Calculated properties

Formula	Space group	Case	Theory	Remark	Result	measured
ordered Ba3Mo0.5W0.5O6	No. 148	(10-10) in-plane biaxial strain of -2%	HSE06	-	lattice constant c 11.80 Å; density 5.994 g/cm³; mean distance to the nearest neighbour 2.129 Å; shortest distance from Ba to its first shell of neighbours 2.589 Å; longest distance from Ba to its first shell of neighbours 2.756 Å; strain normal to the (10-10) plane 2.080 %	-
YNi4Cd	No. 216	(001) in-plane biaxial strain of +1%	SCAN+rVV10	-	density of states within about 0.2 eV of the Fermi level 0.656 states/eV per atom	-
Pb5MgSe3S3	P4/mmm	-	r²SCAN	-	bulk modulus 51 GPa	-
VCo3	Pm-3m	+3% biaxial strain in the (111) plane	PBEsol	-	volume 11.0 Å³ per atom	unstrained VCo3 (P6/mmm): volume = 11.21 Å³/atom (diffraction)
Ba2LuInAu2Te6	C2/m	-	r²SCAN	doubtful: it includes the strain energy of another functional's geometry	formation energy -1.09 eV per atom	-
ordered HgS0.5Te0.5	No. 122	-	PBEsol	-	bulk modulus 50 GPa	-
Pt3Tl2SeS	R3m	-	LDA	-	density of states within about 0.2 eV of the Fermi level 0.636 states/eV per atom	-
TeAsI	No. 156	-	rev-vdW-DF2	-	lowest optical phonon at the zone centre (negative if imaginary) 69.62 cm⁻¹	-
ZnAl2O4	No. 63	-	HSE06	-	calculated smallest direct gap 5.693 eV; median energy of the optical transitions 14.08 eV	-
CoAgCu3	No. 160	-3% biaxial strain in (0001), no Poisson relaxation	vdW-DF-C09	-	density of states within about 0.2 eV of the Fermi level 0.570 states/eV per atom; spin polarisation near the Fermi level -44.91 %; largest spin moment on one atom 1.466 μB	-
GeSe2	No. 92	+4.5% shear deformation between [100] and [001]	SCAN	-	median energy of the optical transitions 4.667 eV	-
Mg2ZnSe2Te	No. 119	+3.38% shear deformation between [100] and [001]	LDA+U	-	calculated band gap 1.53 eV	-